Calculated properties

LuSc15W16N48 (R3) by r²SCANh -> calculated band gap with SOC 2.32 eV, mass density 8.03 g cm⁻³, decomposition energy ΔEd (compound minus competing phases) 61 meV per atom
Y3CuGe2 (Pnma) by r²SCAN+rVV10 -> compression modulus 81 GPa
hR24-WB3(10-11) surface by DFT-r2SCAN -> specific surface energy 2.89 J/m2
CdMnAl4Se8 (P-4) by a learned potential, on slabs that it relaxed and DFT didn't -> average surface energy of the equilibrium crystal shape from slabs relaxed with a machine-learned potential rather than DFT 0.73 J/m2, area fraction of the dominant facet family in the Wulff shape (MLIP-relaxed slabs, no DFT relaxation) 23 %, Wulff shape flatness (MLIP-relaxed slabs, no DFT relaxation) 1, elongation of the equilibrium crystal shape from slabs relaxed with a machine-learned potential rather than DFT 1.12, equilibrium morphology sphericity (slabs optimised by ML potential, not by DFT) 0.96
MoBe4Cd3Sn8P16 (I-4) by DFT-r2SCAN -> volume per atom 22.3 Å³/atom
Ti3C2As(10-10) surface (P63/mmc) by DFT-PBEsol -> specific surface energy 1.96 J/m2
chalcopyrite CuInSe2 by r²SCAN+rVV10 -> rigidity modulus 23 GPa, Young's modulus E 61 GPa; vs lab value: shear modulus = 21.81 GPa (polycrystal, 295 K, from pulse-echo speeds of sound), Young's modulus = 68.8 GPa (chalcopyrite, ultrasound)
LaGeI (P-3m1) by r²SCAN+rVV10 -> exfoliation energy 13.79 meV Å⁻²
Ti5AgSn3 (P63/mcm) by r²SCAN+rVV10 -> formation energy per atom -0.36 eV per atom
MnPd7(111) surface (Fm-3m), slab: large by RPBE -> ΔE_S (RPBE) -1.21 eV
BaAg2GeTe4 (I222), (001) surface by DFT-r2SCAN -> specific surface energy 0.27 J/m2
GaSiSe3 (P-31m) by r²SCAN+rVV10 -> mass density 4.82 g cm⁻³, decomposition energy ΔEd (compound minus competing phases) 58 meV per atom, crystal binding energy relative to isolated atoms 3.71 eV per atom
Sc30Ti6N37 (P1), no spin by DFT-r2SCAN -> mass density 4.44 g cm⁻³, crystal binding energy relative to isolated atoms 6.52 eV per atom, density of states at the Fermi energy 0.11 per eV per atom
sinoite (Si2ON2) by DFT-HSE06 -> calculated minimum vertical gap between the valence and conduction bands 6.60 eV
BaCuO2 (Cmcm) by DFT-r2SCAN -> site magnetic moment (max.) 0.57 Bohr magnetons, magnetic polarization J 0.00 T, ferromagnetic stabilization energy relative to the lowest competing magnetic order -6 meV per magnetic atom
Rb3FeO3 (C2/m) by r²SCAN+U -> mass density 4.23 g cm⁻³, decomposition energy ΔEd (compound minus competing phases) -1 meV per atom